Computed values

Formula; Space group; Case; Functional; Remark; Result; expt.
LiCu2GaS4; Fmm2; -; DFT (PBEsol); -; "cell parameter a 7.637 angstrom; unit cell dimension b 7.644 angstrom; c-axis lattice parameter 9.981 angstrom; density 3.785 g cm⁻³; nearest-neighbor distance averaged over all atoms 2.262 angstrom; mean separation ⟨d⟩ between lithium and its 4 closest neighbors 2.373 angstrom"; -
Ta2NbRu3; P4/mmm; (110) surface, 6.4 Å film; DFT (PBEsol); doubtful; mean density of states in a window of roughly ±0.2 eV centred on EF 0.750 states/eV per atom; -
rock-salt ScS; -; -; HSE06 hybrid DFT; -; computed bandgap 0.00 eV; band gap = 0 eV (a metal, no gap)
chalcopyrite AgAlSe2; -; substitutional Te on the Se site (Te_Se), 1 out of 16; DFT (PBEsol); -; ΔE_sub 0.67 eV; -
LaIrO4; P2_1/c; substitutional Ru on the Ir site (Ru_Ir), 1 out of 4; HSE06 hybrid DFT; -; "spin polarization P close to the Fermi level -92.03 %; total spin moment ms of the cell 5 μ_B; largest local spin magnetic moment μ_spin 1.727 μ_B"; -
RuIr3Co; -; (001) film, about 10 Å thick (on the ordered crystal's own axes), with Ni for the outermost Ir; r2SCAN meta-GGA; -; "mean density of states in a window of roughly ±0.2 eV centred on EF 1.232 states/eV per atom; spin polarization P close to the Fermi level 3.70 %; largest local spin magnetic moment μ_spin 1.917 μ_B"; -
IrAgCu6; P4/mmm; neutral Cu-on-Ag antisite (Cu_Ag), calculated in a cell of 32 atoms; r2SCAN meta-GGA; -; mean density of states in a window of roughly ±0.4 eV centred on EF 0.566 states/eV per atom; -
MgCoGe; P4/nmm; (100) surface plane, 9.6 Å thick layer; MACE-MPA-0 (machine-learned potential); -; E_surf 1.20 J m⁻²; -
AgSnCl3; R-3; -; HSE06 hybrid DFT; -; "cell parameter a 7.347 angstrom; c-axis lattice parameter 18.32 angstrom; density 3.873 g cm⁻³; nearest-neighbor distance averaged over all atoms 2.673 angstrom; separation of the closest pair of atoms 2.665 angstrom"; -
NbRuNiAl; F-43m; (110) surface plane, 6.4 Å thick layer; r2SCAN meta-GGA; -; computed bandgap 0.00 eV; -
Sn4PtS8Se2; P3m1; substitutional Bi on the Se site (Bi_Se) (next to 3 Pt), 1 out of 6; optB88-vdW; doubtful: it includes the strain energy of another functional's geometry; ΔE_sub 0.70 eV; -
Ba2Zn2Al; C2/m; -; BEEF-vdW; -; mean density of states in a window of roughly ±0.4 eV centred on EF 0.772 states/eV per atom; -
YTaN2O; Pmc21; (010) surface, 10.9 Å film; HISS; -; ionization potential 5.93 eV; -
CaOBr; C2/m; -; MACE-MPA-0+D3(BJ) (machine-learned potential); -; "G_Hill 11.03 GPa; VRH Young's modulus 28.07 GPa; VRH Poisson's ratio 0.273"; -
MnFe2MgN; P4/mmm; -; PBEsol+DMFT; -; "largest paramagnetic-state d-shell local moment at long times 3.077 μ_B; largest unscreened (instantaneous) d-shell local moment 3.322 μ_B"; -
CrB-type ScSi; Cmcm; (100) surface plane, 7.9 Å thick layer; r2SCAN meta-GGA; -; electron work function 4.02 eV; -
hexagonal perovskite RbCoCl3; -; (11-20) surface plane, 6.9 Å thick layer; r2SCAN+rVV10; doubtful: the run may have ended in a false, metastable or unconverged electronic or spin state; CBM depth below vacuum 4.80 eV; -
CuAl6; R-3; -; r2SCAN meta-GGA; -; computed bandgap 0.00 eV; -
TaMoS3Se; Cm; two-dimensional (2D) nanosheet, 2 layers thick; r2SCAN+D3(BJ); -; cleavage energy 0.50 J m⁻²; -
RuRh2Ga3; P4/mmm; (101) surface plane, 8.5 Å thick layer; HSE06 hybrid DFT; -; electron work function 4.22 eV; -
CaYPt4In2; P-6m2; (11-20) surface plane, 6.8 Å thick layer; DFT (PBEsol); -; electron work function 3.95 eV; -
Nb2MnFe2Al; Cmcm; -; rev-vdW-DF2; -; "mean density of states in a window of roughly ±0.4 eV centred on EF 0.956 states/eV per atom; spin polarization P close to the Fermi level 25.02 %; largest local spin magnetic moment μ_spin 1.503 μ_B"; -
BaLaPd2Sb2; P-3m1; substitutional Bi on the Sb site (Bi_Sb), 1 out of 8; HSE06 hybrid DFT; -; ΔE_sub 0.59 eV; -
RuPdGa2; P4/mmm; (110) surface, 6.5 Å film; r2SCAN meta-GGA; -; "nearest-neighbor distance averaged over all atoms 2.565 angstrom; distance between the top and bottom atomic planes of the slab 4.476 angstrom; separation of the closest pair of atoms 2.510 angstrom"; -